Na2MgH4 (I4/mmm)
functional: HSE
calculated band gap: 4.5 eV

Rh3Sn (P63/mmc)
functional: rSCAN
V/N: 15 A^3/atom

Ce3GaN (Pm-3m)
functional: r²SCAN
DOS near EF (about ±0.2 eV): 1.146 states/eV per atom
degree of spin polarisation around EF: 55.99 %
highest spin magnetic moment among all atomic sites: 0.797 μB

MoI3 (C2/m)
functional: rev-vdW-DF2
highest spin magnetic moment among all atomic sites: 2.340 μB

WMoS3Se (P3m1), +2.4% uniaxial strain along [0001]
functional: r2SCAN+D3(BJ)
lowest zone-center optical phonon frequency (negative if imaginary): 23.97 cm⁻¹

RbCoSe2 (I-4m2)
functional: PET-OMat-S (machine-learned potential)
elastic constant C44: 20.33 GPa
Poisson's ratio (Hill): 0.300
aggregate compressional wave velocity VP: 3.525 km s⁻¹
vt (polycrystal): 1.883 km s⁻¹
Debye temperature from elastic constants: 212.3 K

Sn5C (P3m1)
functional: HSE
DOS near EF (about ±0.2 eV): 0.154 states/eV per atom

BaPtPb3 (I4mm)
functional: HSE
ΔHf: -0.6 eV atom⁻¹

Ta2O5 (Cmmm), at 9 GPa
functional: optPBE-vdW
V/N: 14 A^3/atom
measured: Ta2O5 (Pmmm) at ambient pressure: volume 12.73 Å³/atom (diffraction)

CuGaS2 (R-3m)
functional: MACE-MPA-0 (machine-learned potential)
bulk modulus B0: 71 GPa
measured: CuGaS2 (chalcopyrite, I-42d): bulk modulus 94 GPa

GaCl (Cmcm)
functional: HSE06+D3(BJ)
remark: doubtful: it relaxed to a cell whose proportions differ from the given one's by over 8%
calculated band gap: 1.3 eV

Ba4AsBiO (I4mm)
functional: r2SCAN0
calculated direct gap Eg,dir: 2.058 eV

MgLaPtAu (R3m)
functional: revTPSS
ΔHf: -0.8 eV atom⁻¹

SrGaSi (Pmmm)
functional: r2SCAN+SOC
calculated band gap: 0.0 eV

TePI (P3m1), on the lattice of TeAsI
functional: rVV10
calculated band gap: 0.7 eV

TiRh2 (Cmmm)
functional: HSE
DOS near EF (about ±0.2 eV): 0.457 states/eV per atom